HSE06 gives Ba₂LaFeO₅ in #14 a calculated band gap of 4.40 eV. r2SCAN gives Mg₂ZnSn in #123 a nearest neighbours (Mg–Sn) of 3.04 Å and a nearest neighbours (Mg–Zn) of 3.04 Å. r2SCAN+U gives KFePdO₄ in #10 an elastic constant (C11) of 200 GPa, an elastic constant (C12) of 55.8 GPa, an elastic constant (C13) of 37.6 GPa, an elastic constant (C22) of 237 GPa, an elastic constant (C23) of 26.7 GPa and an elastic constant (C33) of 103 GPa. r2SCAN predicts that Zr₆CoBi₂ in #189 has a reflectance (450 nm) of 44 %, a reflectance (550 nm) of 50 %, a reflectance (633 nm) of 53 % and a reflectance (650 nm) of 52 %. r2SCAN gives Mg₄AuGa₃ in #123 an interband ε2 (0.5 eV) of 99, an interband ε2 (0.75 eV) of 43, an interband ε2 (1 eV) of 35, an interband ε2 (1.25 eV) of 20, an interband ε2 (1.5 eV) of 11 and an interband ε2 (2 eV) of 4.5. r2SCAN predicts that Pt₇Cu₃ in #12 has a states at Fermi level with spin-orbit coupling of 0.77 per eV per atom and a cohesive energy with spin-orbit coupling of 4.89 eV/atom. r2SCAN gives TiRuPtGa in #119 a nearest neighbours (Ru–Ga) of 2.67 Å, a nearest neighbours (Ti–Pt) of 2.67 Å and a nearest neighbours (Ti–Ru) of 2.67 Å. r2SCAN shifted to the HSE06 gap gives Ba₂LaTaO₆ in #148 a refractive index at long wavelengths of 2.02, an electronic permittivity of 4.06, a refractive index at 589 nm of 2.06, a birefringence at long wavelengths of 0.023, a birefringence at 589 nm of 0.025 and a Abbe number of 36. r2SCAN gives In₇Te in #225 a volume of 28.0 Å³ per atom. r2SCAN predicts that Sm₉Sb₅O₅ in #85 has a nearest neighbours (Sm–O) of 2.24 Å and a nearest neighbours (Sm–Sb) of 3.16 Å. HSE06 gives Cs2HfCl6 in Fm-3m a calculated least direct gap of 5.53 eV, a calculated band gap with spin-orbit coupling of 5.44 eV and a calculated least direct gap with spin-orbit coupling of 5.44 eV. In the lab, it shows an optical gap of 5.6 eV (powder, photoluminescence excitation maximum of the intrinsic 375 nm emission). r2SCAN gives Ta₂Rh₃Pt₃ in #47 a mean interband ε2 from 800 to 2500 nm of 35. r2SCAN+rVV10 gives Tl3Dy2ErTe6 in C2/m a formation energy of -1.23 eV per atom. r2SCAN gives SmMo6S8 in R-3 a colour CIELAB (L*) of 73, a colour CIELAB (a*) of -1, a colour CIELAB (b*) of 4 and a colour CIELAB (C*) of 4. r2SCAN predicts that Nb₂V₂W in #63 has an elastic constant (C44) of 72.3 GPa, an elastic constant (C55) of 63.0 GPa and an elastic constant (C66) of 39.3 GPa. r2SCAN predicts that Ni₂SbAs₃ in #6 has an absorption of a small sphere in water (400 to 700 nm) of 9.4 μm²/μm³ and an absorption of a small sphere in water (700 to 1350 nm) of 3.7 μm²/μm³.